Formula	Symmetry	Theory	Result	lab value
ordered Sn0.1Si0.4Ge0.5	I-4	GFN1-xTB (tight binding)	C13 58.75 GPa; C33 112.7 GPa; C44 44.77 GPa; ν_H 0.294; empirical-model Hv 5.497 GPa; longitudinal wave velocity of the polycrystalline aggregate 5.495 km/s	-
ordered AlSe0.75S0.25	P3m1	PBE+D3(BJ)	C13 9.64 GPa; C33 35.66 GPa; C44 8.92 GPa; ν_H 0.247	-
alpha-Zr	-	PBEsol	C13 72.62 GPa; C33 172.6 GPa; C44 22.37 GPa; ν_H 0.356; longitudinal wave velocity of the polycrystalline aggregate 4.570 km/s; S-wave velocity of the polycrystalline material 2.161 km/s	C13 = 65.3 GPa (single crystal, ultrasonic), C33 = 165.17 GPa (hcp, single crystal, 298 K), C44 = 32 GPa (single crystal, ultrasonic), Poisson's ratio = 0.332 (single crystal, Hill average of measured single-crystal constants), longitudinal speed of sound = 4650 m/s (hexagonal, 298 K), transverse speed of sound = 2.25 km/s (polycrystal, 293 K)
Sn2CuPt	P-3m1	PBE	C13 69.54 GPa; C33 167.2 GPa; C44 47.60 GPa; ν_H 0.346; longitudinal wave velocity of the polycrystalline aggregate 3.678 km/s; S-wave velocity of the polycrystalline material 1.784 km/s	-
AlRh	P3m1	r²SCAN	C13 86.97 GPa; C33 360.1 GPa; C44 42.27 GPa; ν_H 0.311; longitudinal wave velocity of the polycrystalline aggregate 5.783 km/s; S-wave velocity of the polycrystalline material 3.028 km/s	-
CuCdS2	P-4m2	LDA	C13 86.06 GPa; C33 91.10 GPa; C44 19.32 GPa; ν_H 0.433; longitudinal wave velocity of the polycrystalline aggregate 4.589 km/s; S-wave velocity of the polycrystalline material 1.582 km/s	-
Na3ClI2	P-3m1	LDA	C13 19.34 GPa; C33 35.67 GPa; C44 17.88 GPa	-
Na3Cl2I	P-3m1	PBE	C13 13.49 GPa; C33 33.28 GPa; C44 13.16 GPa	-